Simulation summary

Calculations on orthorhombic Ta3CN in Pnma (without spin polarization) with r2SCAN+rVV10 yield a heat of formation of -0.76 eV atom⁻¹.
Calculations on orthorhombic TaVNi2B6 in Amm2 with r2SCAN yield a heat of formation of -0.53 eV atom⁻¹.
In experiments on KFeO2 (Pbca), the formation enthalpy is -1.79 eV/atom (298 K, thermochemical tables). With r2SCAN+U, we obtain for tetragonal potassium monoferrite (KFeO2) in I-4 a heat of formation of -1.66 eV atom⁻¹.
Calculations on orthorhombic La2(CN2)NCl in Cmmm with PBE yield a heat of formation of -1.37 eV atom⁻¹.
With HSE06, we obtain for monoclinic Li2NiPtO4 in P2/m a heat of formation of -1.38 eV atom⁻¹.
With r2SCAN+rVV10, we obtain for trigonal Mn3ScO5H in P-3m1 a heat of formation of -2.27 eV atom⁻¹.
With r2SCAN, we obtain for cubic Ni3US4 in Pm-3n a heat of formation of -0.92 eV atom⁻¹.
With r2SCAN, we obtain for hexagonal NaCuSb in P63/mmc a heat of formation of -0.18 eV atom⁻¹.
With r2SCAN+U, we obtain for monoclinic NaCr2O5 in C2/c a heat of formation of -1.97 eV atom⁻¹.
Calculations on monoclinic Mn2VF6 in C2/m with r2SCAN yield a heat of formation of -2.94 eV atom⁻¹.
Calculations on tetragonal LiScTiO4 in P4322 with r2SCAN yield a heat of formation of -3.29 eV atom⁻¹.
Calculations on orthorhombic NbPS in Immm with r2SCAN yield a heat of formation of -0.96 eV atom⁻¹.